Task: estimate the DFT-PBE result for Ge1 Hf1 O8 Zr2 (P1, triclinic) ([100] axis strained uniaxially by +0.75%).
Answer: ΔE vs. the undeformed cell 0.369 meV/atom and σ (uniaxial, tension positive) 1.529 GPa

Q: What does DFT-PBEsol give for Ba5In4S7Te4 (Imm2)?
A: The cell volume per atom is 30.7 Å3/atom.
As measured, it has a volume of 31.43 Å³/atom (293 K, diffraction).

Task: estimate the DFT (LDA) result for Cu5 Ni1 Sn2 (Amm2, orthorhombic).
Answer: DOS at the Fermi level 0.384 states/eV per atom

Task: estimate the DFT-PBE result for arsenopyrite-type RuSbS ([010] axis strained uniaxially by +0.75%).
Answer: theoretical band gap E<sub>g</sub> 0.95 eV

Q: What does DFT (r2SCAN) give for F10 Mn1 V1 Zn2 (P2<sub>1</sub>/c, monoclinic)?
A: The net magnetic moment μ is 0.43 μ_B/atom.

Task: estimate the HSE06@PBE result for Mg2 Pb1 Se1 Te2 (Imm2, orthorhombic) ([010] axis strained uniaxially by +2%).
Answer: theoretical band gap E<sub>g</sub> 1.79 eV

Q: What does HSE06@PBE give for Mo1 O9 W2 (Cmmm, orthorhombic) (+2.4% biaxial strain parallel to (001))?
A: The theoretical minimum direct band gap is 2.409 eV.

Q: What does PET-OMat-S (machine-learned potential) give for Co1 Pd6 Pt1 (R-3m, rhombohedral)?
A: The softest optical mode frequency at q = 0 (negative if unstable) is 59.98 1/cm.